Computed values

RhNaRb2H6 in P-3m1, no. 164 by rev-vdW-DF2 -> theoretical energy band gap 2.81 eV
wolframite-type nickel(II) molybdate, +1% biaxial strain in the (010) plane by HSE06 hybrid DFT (remark: not the ground state) -> theoretical energy band gap 3.11 eV; vs measured: unstrained NiMoO4 (P2/c): band gap = 1.7 eV (polycrystal, 295 K, optical reflectance edge)
ordered Sn0.25Si0.75 in Pmmn, no. 59, -4.5% uniaxial strain along [010] by DFT-LDA (remark: doubtful: the gap is so narrow that the bands may be crossed or inverted) -> theoretical energy band gap 0.08 eV
beta-erbium dihydride in Fm-3m, no. 225, +2% biaxial strain in the (110) plane by HSE06 hybrid DFT -> theoretical energy band gap 0.00 eV
ordered Ca2NCl0.5I0.5 in P-6m2, no. 187, at 2 GPa by TPSSh -> theoretical energy band gap 3.08 eV
cubic pyrochlore cadmium niobate by HSE06 hybrid DFT -> theoretical energy band gap 3.55 eV
RbIF in I4/mmm, no. 139, on the lattice of CsIF by r²SCAN+SOC -> theoretical energy band gap 1.62 eV
Ti5Rh4Ag in P4/mmm, no. 123 by r2SCAN meta-GGA -> theoretical energy band gap 0.00 eV
ZnHgCdS3 in Pmm2, no. 25 by PBEsol+D3(BJ) -> theoretical energy band gap 0.51 eV
titanium orthosilicate in I-4m2, no. 119 by HSE06 hybrid DFT -> theoretical energy band gap 3.72 eV
Sr2TiPbO6 in Fm-3m, on the lattice of Ba2TiPbO6 by DFT-LDA -> theoretical energy band gap 1.48 eV
SrZrN2 in R-3m by HSE06 hybrid DFT -> theoretical energy band gap 1.17 eV
GaAsS4 in I-4, at 4.5 GPa by r²SCAN0 -> theoretical energy band gap 3.25 eV
In2Al2YLa in P-3m1, no. 164, on the lattice of LaYZn2In2 by WC -> theoretical energy band gap 0.00 eV
ThLiNSe in R-3m, no. 166, +4.5% shear strain between [11-20] and [1-100] by MGGAC -> theoretical energy band gap 2.26 eV
tantalum(V) oxide in Cmmm, no. 65, started as P2/m by HSE06 hybrid DFT -> theoretical energy band gap 3.68 eV; vs measured: Ta2O5 (phase not stated): band gap = 4.2 eV (300 K)
A15 GaNb3 by HSE06 hybrid DFT -> theoretical energy band gap 0.00 eV; vs measured: band gap = 0 eV (a metal, no gap)
SnZnHf4C2 in P-6m2, no. 187 by r2SCAN meta-GGA -> theoretical energy band gap 0.00 eV
FeIn3 in P42/mnm by HISS (remark: doubtful: a missing or small moment may come from starting with too little spin, or none) -> theoretical energy band gap 0.30 eV
IrCsS2 in R3m, no. 160 by r2SCAN meta-GGA -> theoretical energy band gap 1.59 eV
HfNbSi4C6 in Cm by LAK -> theoretical energy band gap 0.00 eV
Ag8Pt in I4/mmm, no. 139 by LDA+SOC -> theoretical energy band gap 0.00 eV
InSbO2 in P63/mmc by DFT-LDA -> theoretical energy band gap 0.00 eV
BiHBr2 in P63/mmc, on the lattice of YHBr2 by rVV10 -> theoretical energy band gap 0.81 eV